Computed values

[r2SCAN+rVV10] Cu2C4N2H4SI2 (P-1): calculated smallest direct gap = 1.06 eV, calculated fundamental gap including spin–orbit effects = 1.01 eV
[HSE06] Cs3La2SmS6 (C2/m, No. 12) (remark: 4f levels left out): calculated smallest direct gap = 3.38 eV
[HSE06] CeIn2WO8 (Cmmm, No. 65): calculated smallest direct gap = 3.88 eV, calculated fundamental gap including spin–orbit effects = 3.64 eV, calculated smallest same-k valence-to-conduction gap with SOC = 3.83 eV
[HSE06] Mg2CoO4 (Fd-3m, No. 227): calculated smallest direct gap = 2.58 eV
[HSE06] KAc2NpO6(O2) (P2/m, No. 10): calculated smallest direct gap = 2.41 eV, calculated fundamental gap including spin–orbit effects = 2.25 eV, calculated smallest same-k valence-to-conduction gap with SOC = 2.26 eV
[HSE06] C17H14N4S (P21, No. 4): calculated smallest direct gap = 2.82 eV, calculated fundamental gap including spin–orbit effects = 2.82 eV
[HSE06] Ba2TmAg5S6 (C2/m, No. 12) (remark: 4f levels left out): calculated smallest direct gap = 2.41 eV
[HSE06] Ba2SnIr3O12 (C2, No. 5): calculated smallest direct gap = 1.12 eV
[HSE06] C12H6N2S3 (P-1, No. 2): calculated smallest direct gap = 2.70 eV, calculated fundamental gap including spin–orbit effects = 2.69 eV
[HSE06] AgAl5Se8 (C2): calculated smallest direct gap = 2.19 eV, calculated fundamental gap including spin–orbit effects = 2.16 eV
[HSE06] TlAg2RuCl6 (R-3, No. 148): calculated smallest direct gap = 1.88 eV
[HSE06] Bi2CuRhO6 (P21/c): calculated smallest direct gap = 0.89 eV
[r2SCAN] K3NaAm2O6 (C2/c, No. 15): calculated smallest direct gap = 0.45 eV, calculated fundamental gap including spin–orbit effects = 0.38 eV
[r2SCAN] ScVRh2Sb2 (Pmn21, No. 31): calculated smallest direct gap = 0.76 eV, calculated fundamental gap including spin–orbit effects = 0.35 eV
[HSE06] Ba4FeRuO8 (Cmmm): calculated smallest direct gap = 2.20 eV
[HSE06] Rb2MnCl2F2 (I4/mmm): calculated smallest direct gap = 5.80 eV
[HSE06] Cr(Se2O5)(HSeO3) (Pnma): calculated smallest direct gap = 4.64 eV
[HSE06] HfTaO3N (P21): calculated smallest direct gap = 4.25 eV, calculated fundamental gap including spin–orbit effects = 4.16 eV, calculated smallest same-k valence-to-conduction gap with SOC = 4.24 eV [measured: Ta0.5Hf0.5N0.5O1.5 (alloy, P21/c): smallest direct gap = 2.66 eV (diffuse reflectance), band gap = 2.27 eV (diffuse reflectance)]
[HSE06] sodium ferrate(IV) (P-1, No. 2): calculated smallest direct gap = 2.49 eV
[GW (G₀W₀@r2SCAN)] nickel selenate (Cmcm, No. 63): calculated smallest direct gap = 4.51 eV, calculated fundamental gap including spin–orbit effects = 4.48 eV, QP renormalization factor Z_VBM = 0.69, renormalisation factor Z at the conduction-band minimum = 0.79
[HSE06] Na3U2TiN6 (C2/m, No. 12): calculated smallest direct gap = 1.92 eV
[HSE06] olivine-type Ca2SnS4: calculated smallest direct gap = 3.44 eV, calculated fundamental gap including spin–orbit effects = 3.42 eV, calculated smallest same-k valence-to-conduction gap with SOC = 3.42 eV [measured: Ca2SnS4 (orthorhombic): band gap = 2.32 eV]
[HSE06] Cs2TlIn3F12 (R-3m): calculated smallest direct gap = 5.31 eV, calculated fundamental gap including spin–orbit effects = 5.21 eV, calculated smallest same-k valence-to-conduction gap with SOC = 5.27 eV
[HSE06] C26H31NO4 (P1, No. 1): calculated smallest direct gap = 4.54 eV, calculated fundamental gap including spin–orbit effects = 4.52 eV
[HSE06] K3WCl2F6 (P-3m1): calculated smallest direct gap = 2.21 eV
[HSE06] Bi2CuMnS5 (Cmc21, No. 36): calculated smallest direct gap = 0.19 eV
[HSE06] C24H26N2O14Zn2 (P-1): calculated smallest direct gap = 2.46 eV, calculated fundamental gap including spin–orbit effects = 2.42 eV
[r2SCAN+rVV10] Cs2SrH2F2 (I4/mmm, No. 139): calculated smallest direct gap = 4.11 eV
[HSE06] C10H16Li4N2O10 (P-1): calculated smallest direct gap = 6.14 eV, calculated fundamental gap including spin–orbit effects = 6.09 eV
[HSE06] K3TbDy2O6 (C2/m, No. 12) (remark: 4f levels left out): calculated smallest direct gap = 5.64 eV
[HSE06] Ca2PbCl6 (P-31m, No. 162): calculated smallest direct gap = 5.25 eV, calculated fundamental gap including spin–orbit effects = 4.27 eV, calculated smallest same-k valence-to-conduction gap with SOC = 4.34 eV
[r2SCAN+rVV10] octachlorotrisilane (F-43c, No. 219): calculated smallest direct gap = 5.16 eV